Computed values

## rhombohedral GeSn5C2 (space group R3m)
HSE12s results
calculated bandgap: 0.0 eV

## tetragonal Ag2Si (space group P4/nmm)
DFT (LDA) results
density of electronic states g(E) within roughly 0.2 eV on either side of the Fermi level: 0.385 states/eV per atom

## CdO (space group P63/mmc)
DFT (r2SCAN) results
volume per atom: 15 A^3/atom
observed: CdO (Fm-3m): volume = 12.94 Å³/atom (diffraction)

## rhombohedral Al4PAs2Sb (space group R3m)
DFT-PBEsol results
m_e*: 0.33 m0

## cubic V3Sb (space group Pm-3n), same cell size and shape as V3Ge
PET-OMat-S (machine-learned potential) results
softest optical mode frequency at q = 0 (negative if unstable): 130.4 cm⁻¹

## monoclinic GeSe2O8 (space group C2/m)
DFT (LDA) results
volume per atom: 13 A^3/atom

## Si5CGe4 (space group R3m), -2% uniaxial strain along [0001]
SevenNet-l3i5 (machine-learned potential) results
strain energy per atom: 3.535 meV atom⁻¹
σ (uniaxial, tension positive): -2.870 GPa

## epsilon-TiO, ε_biax = +4.5% in the (0001) plane, all other strains zero
HSE12 results
remark: without LO-TO splitting
highest phonon wavenumber at q = 0 (without LO–TO splitting): 516 cm⁻¹

## r-BN (space group R3m), -1% uniaxial strain along [11-20]
DD-RSH-CAM results
calculated bandgap: 6.4 eV
observed: unstrained BN (3-layer polytype, R3m): optical gap = 5.95 eV (8 K, micro-photoluminescence)

## cubic Rh2ZnGe (space group Fm-3m)
rev-vdW-DF2 results
ΔH_f: -0.5 eV per atom

## rhombohedral BaCu3 (space group R-3m)
SOGGA11 results
volume per atom: 24 A^3/atom

## In2Ga2Se2STe (space group Cm)
HSE06+D3(BJ) results
calculated bandgap: 1.3 eV

## trigonal Sn3Ge3Si2 (space group P3m1)
hybrid DFT (HSE06) results
volume per atom: 26 A^3/atom

## wurtzite SiC, shear strain of +1.2% between the [11-20] and [1-100] directions
DSH results
calculated E_g (direct): 5.251 eV
observed: unstrained SiC (3C, F-43m): smallest direct gap = 6.0 eV (298 K)

## rhombohedral Ba2CoSi (space group R3m)
DFT (r2SCAN) results
ρ: 4.490 g/cm³
average nearest-neighbor distance ⟨d_NN⟩: 2.827 angstrom
unit-cell parameter a: 4.136 angstrom
c-axis lattice parameter: 27.09 angstrom
average nearest-neighbor distance at the 3-coordinate Si site: 2.388 angstrom

## ScPtCuIn (space group F-43m), on the lattice of ScPtPdIn
MACE-MPA-0 (machine-learned potential) results
remark: without LO-TO splitting
highest phonon wavenumber at q = 0 (without LO–TO splitting): 185 cm⁻¹

## rhombohedral KRhSe2 (space group R3m)
TASK results
m_e*: 0.49 m0

## triclinic Au4S4I3Br (space group P1)
rVV10 results
remark: doubtful: it relaxed to a cell whose proportions differ from the given one's by over 8%
polycrystalline longitudinal sound velocity: 2.498 km s⁻¹
v_t (polycrystal): 1.349 km s⁻¹
elastic-constant Debye temperature T_D: 147.2 K

## monoclinic Nb2VAl3 (space group C2/m)
hybrid DFT (HSE06) results
ΔH_f: -0.4 eV per atom

## tetragonal SrCaRh2Ge2 (space group P4mm)
DFT-PBEsol results
K_0: 52 GPa

## YGaAl2N4 (space group P-42m)
PET-MAD-S 1.6 (machine-learned potential) results
arithmetic mean of the Voigt and Reuss shear moduli: 71.06 GPa
E_VRH: 187.4 GPa
C11: 230.4 GPa
C12: 139.6 GPa
C13: 141.7 GPa
C33: 241.7 GPa

## tetragonal GdTeSe2O (space group P4/nmm), shear strain of +3.6% between the [100] and [001] directions
DFT (r2SCAN) results
softest optical mode frequency at q = 0 (negative if unstable): 36.89 cm⁻¹

## Ti3AuAl2 (space group P4/mmm)
DFT-PBEsol results
density of electronic states g(E) within roughly 0.2 eV on either side of the Fermi level: 0.928 states/eV per atom
arithmetic mean of the Voigt and Reuss shear moduli: 64.55 GPa
E_VRH: 166.5 GPa
C11: 183.3 GPa
C12: 98.71 GPa
C13: 108.9 GPa

## orthorhombic Sc5Al3N8 (space group Immm)
DFT-PBEsol results
m_e*: 0.25 m0

## Co4NiPtGa6 (space group I4/mmm), at 5 GPa
HISS results
volume per atom: 12 A^3/atom

## SrTlO6I (space group P312)
PBEsol+D3 results
ΔH_f: -1.2 eV per atom

## cubic La3SnO (space group Pm-3m), biaxially strained by -1.6% in the (001) plane
DFT-PBEsol results
remark: without LO-TO splitting
highest phonon wavenumber at q = 0 (without LO–TO splitting): 391 cm⁻¹

## cubic Zn3Al (space group Pm-3m)
BEEF-vdW results
density of electronic states g(E) within roughly 0.4 eV on either side of the Fermi level: 0.296 states/eV per atom

## MgGa2Te2Se2 (space group C2)
DFT (r2SCAN) results
remark: doubtful
m_e*: 0.22 m0

## rhombohedral BaBi2B2O7 (space group R32)
DFT (r2SCAN) results
m_e*: 0.60 m0

## cubic Pt6Al2B (space group Fm-3m)
LDA (VWN) results
density of electronic states g(E) within roughly 0.2 eV on either side of the Fermi level: 0.476 states/eV per atom

## tetragonal MgVPb (space group P4/nmm), under an applied pressure of 4 GPa
SCAN results
density of electronic states g(E) within roughly 0.2 eV on either side of the Fermi level: 0.565 states/eV per atom